Simulation summary

With PBEsol, we obtain for trigonal HgS3Zn2 (P3m1) an elastic constant C13 of 48.61 GPa, an elastic constant C33 of 131.7 GPa, an elastic constant C44 of 23.14 GPa, a ν (Hill average) of 0.337, a polycrystalline longitudinal sound velocity of 4.325 km/s and a vt (polycrystal) of 2.144 km/s. With PBEsol, we obtain for zinc-blende AlP (1 GPa) a length of lattice vector a of 5.456 angstrom, a calculated density of 2.370 g/cc, an average nearest-neighbour interatomic distance of 2.362 angstrom, a minimum distance from Al to its nearest neighbors of 2.362 angstrom, a longest Al bond length in the first coordination shell of 2.362 angstrom and a volume change of -1.117 %. Experimentally, AlP (F-43m) at ambient pressure has a = 5.463 Å (298 K). Experimentally, AlP (cubic, F-43m) at ambient pressure has a density of 2.4 g/cm³ (300 K). Calculations on beta-cristobalite O2Si (I-42d) (-3% biaxial strain parallel to (001)) with PET-OMAD-S (machine-learned potential) yield a strain energy of 3.315 meV per atom and a direction-averaged in-plane stress σip (positive for tension) of -1.165 GPa. With PBE, we obtain for smithsonite (CO3Zn) (R-3c) a hole conductivity effective mass (directional harmonic mean) of 1.762 m₀. With PET-OMAD-S (machine-learned potential), we obtain for OsO2 (P42/mnm) (at 2.5 GPa) a bulk modulus of 299 GPa. With PW91, we obtain for cubic Br3CaCs a computed direct gap Eg,dir of 4.727 eV. With PBEsol, we obtain for rhombohedral MoNW (R3m) (fixed TaMoN cell) a density of states N(E) averaged over approximately EF ± 0.2 eV of 0.582 states/eV per atom, an avg. Fermi velocity vF of 3.914 10⁵ m/s, an orientationally averaged unscreened plasma frequency of 4.521 eV, an ωp (basal plane) of 4.841 eV, an ωp ∥ c of 3.801 eV and a bulk resistivity × MFP, directional mean of 10.58 10⁻¹⁶ Ω m². Calculations on CaPb3 (Pm-3m) with PBEsol yield a polycrystalline longitudinal sound velocity of 2.687 km/s, a vt (polycrystal) of 1.407 km/s and a Debye temperature derived from elastic moduli of 152.9 K. Calculations on cubic CsI (Fm-3m) with LDA yield a bulk modulus of 13 GPa. In experiments on CsI (Pm-3m), the bulk modulus is 12.2 GPa. With RPBE, we obtain for rock-salt NZr (Fm-3m) a volume per atom of 12.4 Å^3/atom. Experimentally, it has a volume of 11.99 Å³/atom (diffraction). With PBE, we obtain for C (Fd-3m) (+0.8% biaxial strain in the (001) plane) a volume per atom of 5.8 Å^3/atom. Measurements on unstrained C (Fd-3m) find a volume of 5.67 Å³/atom (293 K, diffraction). With LDA, we obtain for hexagonal AlTi (P-6m2) (superlattice with 1/1 periodicity) a computed E_gap of 0.00 eV. Experimentally, AlTi (phase not stated) has a band gap of 0 eV (metallic, no gap).